Calculated properties

According to r²SCAN, zircon-type praseodymium chromate(V) has a spin polarisation near the Fermi level of 100 % and a largest spin moment on one atom of 1.671 μB. According to LAK, V_Cr⁰ in CrAl intermetallic (space group P4/nmm) (32-site supercell) (remark: doubtful) has a spin polarisation near the Fermi level of -4.73 %, a net spin moment of the cell of 2.634 μB and a largest spin moment on one atom of 2.628 μB. According to PBEsol, the (1 1 0) surface of Fe₂AgAl₃ intermetallic (space group P4/mmm) (slab thickness = 8.1 Å) (remark: doubtful) has a spin polarisation near the Fermi level of -52.19 %. According to PBEsol, the (010) surface of Mn6Ga5Al (space group Cmmm) (17.1 Å film) (remark: doubtful) has a spin polarisation near the Fermi level of -11.59 %. At the MVS level, Mo_Ti in Ti₂Co₃Ni intermetallic (space group R3̄m) (sublattice concentration 1/8) shows a spin polarisation near the Fermi level of -34.18 %, a net spin moment of the cell of 15.14 μB and a largest spin moment on one atom of 1.661 μB. According to r²SCAN, the (112̄0) surface of MnCu₃Al₆ intermetallic (space group P3m1) (slab thickness = 8.2 Å) (remark: doubtful) has a spin polarisation near the Fermi level of -35.77 %. At the r²SCAN level, Mn_Ti in HfTiIr₄Zn₂ intermetallic (space group P4/mmm) (sublattice concentration 1/4) shows a spin polarisation near the Fermi level of 39.20 %, a net spin moment of the cell of 3.679 μB and a largest spin moment on one atom of 3.729 μB. According to r²SCAN+rVV10, a neutral H interstitial in LaIrCoO6 (space group P312) (27-atom cell) has a spin polarisation near the Fermi level of -35.40 %, a net spin moment of the cell of 7.986 μB and a largest spin moment on one atom of 1.117 μB. At the r²SCAN level, Nb_Sc⁰ in ScNbCo₄ intermetallic (space group F4̄3m) (24-site supercell) shows a spin polarisation near the Fermi level of -11.82 %, a net spin moment of the cell of 19.54 μB and a largest spin moment on one atom of 1.515 μB. According to r²SCAN, Ca₅Ir₃S₄O₈ (space group Amm2) has a spin polarisation near the Fermi level of -14.01 %. According to PBEsol, the (1 1 0) surface of CoAu₅ intermetallic (space group P4/mmm) (slab thickness = 8.1 Å) (remark: doubtful) has a spin polarisation near the Fermi level of -53.09 %. According to r²SCAN, Fe_Co (11-fold site) in Co₃Ga₄ intermetallic (space group R3̄m) (sublattice concentration 1/12) has a spin polarisation near the Fermi level of -26.91 %, a net spin moment of the cell of 4.59 μB and a largest spin moment on one atom of 2.061 μB. At the PBEsol level, D03 Fe₃Ge(1 1 0) surface (slab thickness = 6.0 Å) (remark: doubtful) shows a spin polarisation near the Fermi level of -36.60 %. At the HSE06 level, a (100) film of Sr2Ni3 (about 8 Å thick, with Eu for the outermost Sr) shows a spin polarisation near the Fermi level of -15.61 % and a largest spin moment on one atom of 6.995 μB. According to r²SCAN, L21 Co₂FeSi (remark: doubtful) has a spin polarisation near the Fermi level of -11.03 %. According to PBEsol, the (0001) surface of Fe₆Ga intermetallic (space group R3̄m) (slab thickness = 17.1 Å) (remark: doubtful) has a spin polarisation near the Fermi level of -9.46 %. According to LDA, the (1 0 0) surface of iron nickel arsenide (Fe₂NiAs) (space group I4/mmm) (slab thickness = 7.0 Å) (remark: doubtful) has a spin polarisation near the Fermi level of -33.89 %. At the r²SCAN level, manganese cobalt germanide (MnCo₂Ge) (space group Fm3̄m) (remark: doubtful: the average over energy may be far from the value at the Fermi level itself, and can even change the other way) shows a spin polarisation near the Fermi level of 56.76 %. At the PBEsol level, calcium cobalt molybdenum oxide (Ca₂CoMoO₆) (space group I4/m) (remark: doubtful: two programs disagree under PBEsol) shows a spin polarisation near the Fermi level of -61.52 %. According to r²SCAN, Ir substituting for Pt in EuPt2 (space group Fd-3m) (1 in 16) has a spin polarisation near the Fermi level of 78.89 %, a net spin moment of the cell of 56.04 μB and a largest spin moment on one atom of 6.900 μB. At the r²SCAN level, the (1 0 0) surface of erbium manganese silicide (ErMn₂Si₂) (space group I4/mmm) (slab thickness = 3.8 Å) shows a spin polarisation near the Fermi level of -28.90 % and a largest spin moment on one atom of 3.274 μB. At the r²SCAN level, V_Sr⁰ in lithium strontium iron oxide (LiSr₄Fe₃O₁₂) (space group Im3̄m) (40-site supercell) (remark: doubtful) shows a spin polarisation near the Fermi level of -39.41 %. According to HSE06, Sc₃Ir₂Co intermetallic (space group P3̄m1) (remark: doubtful: the average over energy may be far from the value at the Fermi level itself, and can even change the other way) has a spin polarisation near the Fermi level of 3.98 %. As measured, Fe2N (Pbcn) has an ordered moment of 0.06 μB (for Fe, average moment per Fe). At the PBEsol level, diiron nitride (Fe₂N) (space group P3̄1m) shows a spin polarisation near the Fermi level of -46.15 % and a largest spin moment on one atom of 1.367 μB. According to HSE06, I_Te (6-fold site) in a sheet of gadolinium tritelluride (GdTe₃) (sublattice concentration 1/24) (remark: doubtful) has a spin polarisation near the Fermi level of 2.60 %. At the r²SCAN level, CrRu5Si4 (space group P4/mmm) (remark: not the ground state; doubtful) shows a spin polarisation near the Fermi level of 62.03 %. According to r²SCAN+D3(BJ)-ATM, the (112̄0) surface of vanadium thallium fluoride (VTlF₂) (space group R3̄m) (slab thickness = 8.2 Å) has a spin polarisation near the Fermi level of 21.23 % and a largest spin moment on one atom of 2.422 μB. At the r²SCAN level, CoPt₂ intermetallic (space group I4₁/amd) shows a spin polarisation near the Fermi level of -40.10 % and a largest spin moment on one atom of 2.281 μB. According to PBEsol, the (100) surface of Rh3Ni (space group I4/mmm) (7.4 Å film) (remark: doubtful) has a spin polarisation near the Fermi level of -8.48 %. At the MS0 level, Ti2WMn3 (space group P4/mmm) shows a spin polarisation near the Fermi level of -9.83 % and a largest spin moment on one atom of 0.179 μB. At the r²SCAN level, the (1 1 0) surface of Mg₄MnPd₅ intermetallic (space group P4/mmm) (slab thickness = 4.3 Å) (remark: not the ground state) shows a spin polarisation near the Fermi level of -5.21 % and a largest spin moment on one atom of 4.384 μB. At the HSE06 level, a neutral V vacancy in LaV2Si2C (space group P4/mmm) (24-atom cell) shows a spin polarisation near the Fermi level of -2.90 %, a net spin moment of the cell of 5.416 μB and a largest spin moment on one atom of 0.829 μB.